compound	symmetry	system	theory	remark	result	observed
cubic PbSe2	Pa-3, #205	(110) surface plane	r2SCAN+rVV10	-	E_surf 0.40 J/m2	-
monoclinic Cu2MoO3	Pm, #6	-	r2SCAN meta-GGA	-	formation energy -1.34 eV per atom	-
chalcopyrite ZnGeSb2	-	start: HSE06	G0W0@HSE06 with spin-orbit coupling	-	energy margin of the topological classification (G0W0) 0.44 eV; E_inv (G0W0, negative for inverted bands) 0.44 eV	-
tetragonal SrRu2As2	I4/mmm, #139	-	r2SCAN meta-GGA	-	density 7.34 g/cm³; cohesion energy 4.79 eV per atom; density of states at the Fermi level 0.325 per eV per atom	-
triclinic Li(CF4)3(PF6)	P-1, #2	-	r2SCAN+rVV10	-	V/N 12.0 Å3/atom	-
tetragonal HfFe3Ag2As4	P4/nmm, #129	-	r2SCAN+rVV10	the magnetic order is undecided	net spin moment 0.00 μB/atom	-
cubic TaMn	Pm-3m, #221	-	DFT (PBEsol)	-	net spin moment 0.00 μB/atom	-
triclinic Ag2HfIrO5	P1, #1	-	r2SCAN meta-GGA	the magnetic order is undecided	largest atom-resolved magnetic moment 0.53 Bohr magnetons; saturation magnetic polarisation Js 0.05 T; spin polarization ratio at the Fermi energy (absolute value) 11 %; E(lowest non-FM order) − E(FM) 0.0 meV per magnetic atom	-
orthorhombic CoWBO6	Pna21, #33	-	r2SCAN+U	-	density 6.91 g/cm³; formation energy with respect to competing phases 172 meV/atom	-
rhombohedral TiMn2	R-3m, #166	-	r2SCAN meta-GGA	-	modulus of rigidity 93 GPa; Young modulus 193 GPa	TiMn2 (P63/mmc): Young's modulus 217 GPa (micro-indentation at room temperature)
hexagonal B2O3	P61, #169	-	r2SCANh	-	theoretical lowest direct bandgap 9.38 eV; density 3.24 g/cm³; formation energy with respect to competing phases 81 meV/atom	B2O3 (amorphous): density 1.84 g/cm³ (293 K)
InWN3	P21	-	r2SCAN meta-GGA	-	bulk modulus K 63 GPa	-
orthorhombic Zr3Mo2Co2Si2	Pnma, #62	-	r2SCAN meta-GGA	-	density 7.41 g/cm³; formation energy with respect to competing phases 125 meV/atom; cohesion energy 5.71 eV per atom; density of states at the Fermi level 0.84 per eV per atom	-
orthorhombic Sc3AsSe6	C2221, #20	-	r2SCAN+rVV10	-	net spin moment 0.00 μB/atom	-
monoclinic Ba7Ir6O19	C2/m, #12	-	HSE06 hybrid DFT	-	theoretical electronic band gap 1.09 eV	-
hexagonal BaVO3	P63/mmc, #194	double counting: following, bands: r2scan, kelvin: 600	r2SCAN+DMFT at 600 K	-	smaller of the magnetic-ion shares of the valence and conduction band edge states in DMFT, taken as 0 when no gap exists or a wide band sets it 0.00 %	-
Zn4TiO5	P-6m2	-	r2SCAN+U	-	largest atom-resolved magnetic moment 0.11 Bohr magnetons; saturation magnetic polarisation Js 0.04 T; spin polarization ratio at the Fermi energy (absolute value) 12 %	-
ferberite (FeWO4)	P2/c, #13	gap: HSE06, wavelength: 589, thickness: 500	r2SCAN+U with independent particles and HSE06's gap, where absorption reaches 1 per μm	by direct transitions alone, 0.24 eV above the indirect gap	photon energy at α = 1 × 10⁴ cm⁻¹ 2.45 eV	-
orthorhombic K2BC3N3	Fdd2, #43	-	HSE06 hybrid DFT	-	theoretical electronic band gap 3.44 eV	-
orthorhombic LiNi5CoO8	Immm, #71	-	r2SCAN+U	not an altermagnet	transport spin polarization for the optimal current direction 0.00 %; maximum altermagnetic splitting ΔE_max 0.00 eV; average altermagnetic spin splitting 0.000 eV	-
orthorhombic NiFe2O4	Pmma, #51	-	r2SCAN+U	-	theoretical lowest direct bandgap 1.25 eV	-
TmCrGe	Amm2	-	r2SCAN meta-GGA	-	density 8.34 g/cm³; density of states at the Fermi level 0.229 per eV per atom	-
O1-NiO2	P-3m1	(0001) surface, no spin	r2SCAN+rVV10	-	E_surf 0.20 J/m2	-
monoclinic K3Mg2Mn4Zn6P9	Cm, #8	-	r2SCAN meta-GGA	-	twist rate of the spin spiral 324 ° per nm; real-space periodicity of the spiral magnetic order 11 Å; angular deviation δθ from collinearity for the nearest twisted spin pair in the magnetic spiral 65 °	-
tetragonal SrTiF6	I4/m, #87	-	AFQMC on cohesion (against r2SCAN)	-	cohesive energy correction ΔE_coh from AFQMC -0.12 eV per atom	-
monoclinic ordered In0.8Al0.2N	Cc, #9	-	r2SCAN meta-GGA	-	net spin moment 0.00 μB/atom	-
GdAsO3	Cm	-	r2SCAN meta-GGA	-	density 6.13 g/cm³; formation energy with respect to competing phases 112 meV/atom; cohesion energy 5.56 eV per atom	-
rhombohedral Ca4HfAs4	R-3m, #166	-	r2SCAN meta-GGA	-	theoretical lowest direct bandgap 0.79 eV	-
monoclinic ZnScNb2N5	Cm, #8	-	r2SCAN meta-GGA	-	density 5.51 g/cm³; formation energy with respect to competing phases 145 meV/atom; cohesion energy 5.76 eV per atom	-
cubic Sc2CdGa	Fm-3m, #225	-	r2SCAN meta-GGA	-	density 5.60 g/cm³; cohesion energy 3.47 eV per atom; density of states at the Fermi level 0.714 per eV per atom	-
monoclinic ZnSnSiO5	C2/c, #15	-	r2SCAN+rVV10	-	formation energy -2.25 eV per atom	-
tetragonal Ba2Mn2Ni8Be5SiAs4	I4/mmm, #139	-	r2SCAN meta-GGA	-	formation energy -0.60 eV per atom	-